Calculated properties

trigonal ordered Sn0.5Ge0.25Si0.25 (P3m1, #156), neutral Si monovacancy (next to 1 Ge and 3 Sn), supercell of 32 atoms
functional: r2SCAN
DOS near EF (about ±0.4 eV): 0.194 states/eV per atom

orthorhombic ordered Ge0.5Si0.5O2 (Pmn21, #31)
functional: PBEsol
V/N: 8.7 Å³ per atom

trigonal NbSiC2 (P3m1, #156), (11-20) slab, t_film = 8.0 Å
functional: PBE
DOS near EF (about ±0.2 eV): 0.328 states/eV per atom

BiSbSe2Te, Se-site S (next to 1 Bi and 2 Sb) in a sheet, 1 in every 8 substituted
functional: PBE+D3(BJ)
remark: doubtful
E_vac − E_VBM: 5.61 eV

β-Sn3N4 (P63/m, #176)
functional: PET-OMAD-S+D3(BJ) (machine-learned potential)
formation enthalpy: 0.13 eV per atom

rhombohedral ordered In0.5Ga0.25Al0.25Sb (R3m, #160), (11-20) slab, t_film = 11.4 Å
functional: revPBE
E_vac − E_VBM: 4.41 eV

cubic Fe (Fm-3m, #225), (001) slab, t_film = 15.4 Å
functional: PBEsol
remark: doubtful
surface energy σ: 3.81 J m⁻²
measured: Fe (phase not stated): mean surface energy 2 J/m² (solid, at elevated temperature)

delafossite PdCoO2
functional: PET-OMAD-S (machine-learned potential)
V/N: 10.1 Å³ per atom

rhombohedral BAlSb2 (R3m, #160), (11-20) slab, t_film = 6.1 Å
functional: r2SCAN
DOS near EF (about ±0.2 eV): 0.154 states/eV per atom

tetragonal Zn4HfSiO8 (I-4, #82)
functional: PBEsol
a-axis lattice constant: 7.154 Å
c: 6.784 Å

3C-SiC (F-43m)
functional: GW (G₀W₀@PBEsol)
computed bandgap: 2.25 eV
measured: band gap 2.2 eV (3C, bulk)

beta-GaS (P63/mmc, #194), 2D form, 1L
functional: r2SCAN
EA: 3.69 eV

trigonal GeSi8C3 (P3m1, #156), neutral Si monovacancy (site 3 of 8), 36-atom supercell, elemental reference states
functional: SevenNet-l3i5 (machine-learned potential)
remark: doubtful: it relaxed to a cell whose proportions differ from the given one's by over 8%
formation energy E_f: -0.08 eV

trigonal ordered Mg0.5Zn0.5S0.5Se0.5 (P3m1, #156), (11-20) slab, t_film = 10.1 Å
functional: PBE
E_vac − E_VBM: 6.00 eV

orthorhombic ordered In0.5Al0.5As0.5Sb0.5 (P2221, #17)
functional: PBE
a-axis lattice constant: 6.184 Å
b lattice parameter: 6.197 Å
c: 6.175 Å

cubic Pb (Fm-3m, #225), (001) slab, t_film = 7.4 Å
functional: PBEsol
computed bandgap: 0.00 eV
measured: bulk Pb (Fm-3m): band gap 0 eV (a metal, no gap)

rock salt PbTe, (001) slab, t_film = 9.7 Å
functional: PBEsol
avg. NN distance rNN: 3.131 Å
slab thickness between the outermost nuclei: 6.367 Å
minimum distance between any two atoms: 3.079 Å

β-NaFeO2-type MgSiN2, (010) slab, t_film = 16.2 Å
functional: PBE+D3(BJ)
computed lowest direct bandgap: 3.281 eV
measured: MgSiN2 (Pna21): smallest direct gap 6.35 eV (film, optical transmittance)

trigonal ordered Mg0.5Hg0.5O (P3m1, #156), (11-20) slab, t_film = 6.7 Å
functional: PBE
remark: doubtful: it includes the strain energy of another functional's geometry
surface energy σ: 0.70 J m⁻²

OsSe2 (Pnnm), (010) surface, 11.9 Å film
functional: PW91
remark: doubtful: the gap is so narrow that the bands may be crossed or inverted
computed bandgap: 0.04 eV

tetragonal LiSc (P4/nmm, #129), (100) slab, t_film = 8.0 Å
functional: r2SCAN
vacuum work function: 2.96 eV

triclinic Bi4Sb2Te9 (P-1, #2), Sb-site Ge, 1 in every 4 substituted
functional: vdW-DF-cx
remark: doubtful: it includes the strain energy of another functional's geometry
substitution energy: 0.21 eV

monoclinic SnGeSiN4 (P21/m, #11), (010) slab, t_film = 7.9 Å
functional: r²SCAN+D3(BJ)
E_vac − E_VBM: 5.86 eV

B20 RuGe (P213, #198), (001) slab, t_film = 9.7 Å
functional: PBEsol
avg. NN distance rNN: 2.457 Å
slab thickness between the outermost nuclei: 8.054 Å
minimum distance between any two atoms: 2.439 Å